We ran r²SCAN on YAlTaNbO8 (P2, monoclinic) and found that its cell volume per atom is 11.5 Å³/atom. When In5GaN4As2 (P31m, trigonal) is calculated with BLYP, the cell volume per atom is 20.5 Å³/atom. When Nb2FeC2 (P4/mbm, tetragonal) is calculated with GGA-PBE, the cell volume per atom is 10.9 Å³/atom. When wurtzite AlP (P63mc) is calculated with WC, the cell volume per atom is 20.5 Å³/atom. When PbSi3C3Sn (P3m1) is calculated with GGA-PBE, the cell volume per atom is 16.4 Å³/atom. We ran PBE+D3(BJ) on ordered AlP0.25As0.75 (P-4m2, tetragonal) and found that its cell volume per atom is 22.2 Å³/atom. When NbZrSi4 (F222, orthorhombic) (P = 2.5 GPa) is calculated with MACE-MPA-0 (machine-learned potential), the cell volume per atom is 15.4 Å³/atom. We ran AM05 on ideal β-cristobalite GeO2 (-1% (110) biaxial strain) and found that its cell volume per atom is 21.3 Å³/atom. Measurements on unstrained GeO2 (P42/mnm) find a volume of 9.22 Å³/atom (diffraction).